Simulation summary

Calculations on a (11-20) film of CaNiSi2 (about 8 Å thick (on the ordered crystal's own axes), with La for the outermost Ca) with hybrid DFT (HSE06) yield a work function of 3.62 eV.
With DFT (PBEsol), we obtain for Ag1 Ca2 Cu3 Sn4 in No. 21 a near-Fermi-level density of states (DOS, window half-width ≈ 0.4 eV) of 0.380 states/eV per atom.
Calculations on the (100) surface of Cu6 Ni5 in No. 12 (12.2 Å film) with MS-PBEl yield a work function of 4.46 eV.
Experimentally, YAl3B4O12 (R32) has an optical gap of 7.29 eV (vacuum-ultraviolet transmission cutoff). With hybrid DFT (HSE06), we obtain for huntite-type YAl3B4O12 a calculated maximum gap around the Fermi energy of 7.398 eV and a calculated energy gap between occupied and unoccupied states of 7.398 eV.
With rMS-RPBEl, we obtain for the (100) surface of Cu2 Ge1 in No. 129 (9.2 Å film) a work function of 4.50 eV.
Calculations on the (100) surface of V7Mo2 in C2/m (17.9 Å film) with DFT (r2SCAN) yield a γ_surf of 3.05 J m⁻².
Calculations on Ru replacing Fe (site 1 of 3) in Fe5 Ga3 in No. 65 (20% Ru) with PBEsol+DMFT yield a highest long-lived on-site d-electron moment in the paramagnetic (PM) phase of 2.059 μ_B and a maximum short-time (τ = 0) d-shell moment of 2.448 μ_B.
With BEEF-vdW, we obtain for Si substituting for Sb (next to 4 Ga) in Ga5AlAs4Sb2 in P3m1 (1 in 8) (remark: doubtful: it includes the strain energy of another functional's geometry) a substitutional energy of 0.36 eV.
With DFT (PBEsol), we obtain for ordered Rb2Se0.5Te0.5 in No. 166 an elastic constant C44 of 6.79 GPa, a ν (Hill average) of 0.311, a polycrystalline longitudinal elastic wave velocity v_l of 2.593 km/s, a speed of sound (shear waves, polycrystal) of 1.359 km/s and a Debye temperature from elastic wave velocities of 126.5 K.
Calculations on the (11-20) surface of Co1 F6 Os1 in No. 148 (5.2 Å film) with DFT (PBEsol) yield a magnetization M of 0.88 μB/atom.
Calculations on a neutral O vacancy (3-fold site) in K3AlO3 in C2/m (28-atom cell, from the pure elements) with SevenNet-0 (machine-learned potential) yield a defect formation enthalpy ΔH_f of 5.82 eV.
Calculations on a neutral vacancy on the Mo sublattice (site 1 of 3) in Mo3 S5 Se3 V1 in No. 6 (24-atom cell) with r2SCAN+D3(BJ) yield a mean outward NN displacement Δr around the defect of 0.047 angstrom and a maximum atomic displacement in the host lattice of 0.429 angstrom.
Calculations on Ag replacing Mg in Mg4 Pt2 Y1 in No. 136 (1 in 32) with HLE17 yield a near-Fermi-level density of states (DOS, window half-width ≈ 0.4 eV) of 0.532 states/eV per atom.
Calculations on a (100)-oriented film of K2 Na1 Nb1 Se4 (about 12 Å thick (on the ordered crystal's own axes), with S for the outermost Se) with HISS+SOC yield a calculated lowest direct band-gap energy E_dir of 2.903 eV.
With DFT (PBEsol), we obtain for the (10-10) surface of dilithium hexafluorozirconate (Li2ZrF6) in No. 162 (12.9 Å film) an ionisation energy of 8.79 eV.
With r2SCAN+D3(BJ), we obtain for a two-dimensional (2D) nanosheet of Ag2 Cl6 Hf1 in No. 162 (2 layers) a CBM depth below vacuum of 4.10 eV.
With HSEsol, we obtain for Sb replacing Al in γ′-trinickel aluminide (1 in 8) (remark: doubtful) a total magnetic moment per cell of 10.46 μ_B.
Calculations on Ag1 In5 Y1 in No. 123 with PET-OMAD-S (machine-learned potential) yield an elastic constant C44 of 15.36 GPa and a ν (Hill average) of 0.376.
Calculations on a neutral vacancy on the Sc sublattice in Ga3 Rh4 Sc1 in No. 166 (32-atom cell) with hybrid DFT (HSE06) yield a near-Fermi-level density of states (DOS, window half-width ≈ 0.4 eV) of 0.157 states/eV per atom.
Calculations on a neutral Si vacancy in V6AuSi in Pm-3 (32-atom cell, from the pure elements) with DFT (r2SCAN) yield a defect formation enthalpy ΔH_f of 4.86 eV.
Calculations on Hg1 S1 Se1 Zn1 in No. 9 with DFT (PBEsol) yield a formation energy of -0.45 eV/atom.
With hybrid DFT (HSE06), we obtain for the (110) surface of Ag2 Ge1 Hg1 S2 Se2 in No. 42 (8.6 Å film) an average nearest-neighbor distance of 2.352 angstrom, a distance between the top and bottom atomic planes of the slab of 9.520 angstrom and a smallest interatomic separation of 2.179 angstrom.
With SevenNet-l3i5 (machine-learned potential), we obtain for As2 Au2 Cs1 K2 Na1 in No. 6 (remark: doubtful: it relaxed to a cell whose proportions differ from the given one's by over 8%) a speed of sound (shear waves, polycrystal) of 0.934 km/s and a Debye temperature from elastic wave velocities of 99.32 K.
Calculations on Mo6 Ni1 Rh1 in No. 200 with DFT-LDA yield a near-Fermi-level density of states (DOS, window half-width ≈ 0.4 eV) of 1.139 states/eV per atom and an excess enthalpy over a mechanical mixture of Pm-3n Mo3Rh and Pm-3n Mo3Ni of 6.923 meV/atom.
With DFT-LDA, we obtain for Co substituting for Ru in a sheet of RuI3 (1 in 8) (remark: doubtful) a total magnetic moment per cell of 0.002 μ_B and a largest local spin magnetic moment μ_spin of 0.005 μ_B.
Calculations on Ge2 Hf1 P1 Ti2 Zr3 in No. 38 with hybrid DFT (HSE06) (remark: doubtful: it includes the strain energy of another functional's geometry) yield a formation energy of -1.01 eV/atom.
With DFT (r2SCAN), we obtain for a neutral Ga-on-Sb antisite in Ga3 Hf3 Sb3 Ti7 in No. 189 (32-atom cell) a near-Fermi-level density of states (DOS, window half-width ≈ 0.4 eV) of 0.679 states/eV per atom.
With MACE-MPA-0 (machine-learned potential), we obtain for Au replacing Pt in Pt2 Yb1 in No. 227 (1 in 16) a substitutional energy of 0.43 eV.
Calculations on a neutral vacancy on the P sublattice (site 4 of 4) in Al4 In1 P4 Sb1 in No. 160 (40-atom cell, from the pure elements) with DFT (r2SCAN) (remark: doubtful) yield a defect formation enthalpy ΔH_f of 4.01 eV.
With vdW-DF3-opt1, we obtain for a two-dimensional (2D) nanosheet of H1 Se2 V1 in No. 160 (3 layers) a CBM depth below vacuum of 4.69 eV.
Calculations on the (001) surface of C3 Mn1 Sc3 in No. 63 (9.3 Å film) with DFT (r2SCAN) yield an average nearest-neighbor distance of 1.986 angstrom, a distance between the top and bottom atomic planes of the slab of 7.164 angstrom and a smallest interatomic separation of 1.766 angstrom.
Calculations on the (11-20) surface of BaZnGa in P63/mmc (10.9 Å film) with DFT (PBEsol) yield a γ_surf of 0.75 J m⁻².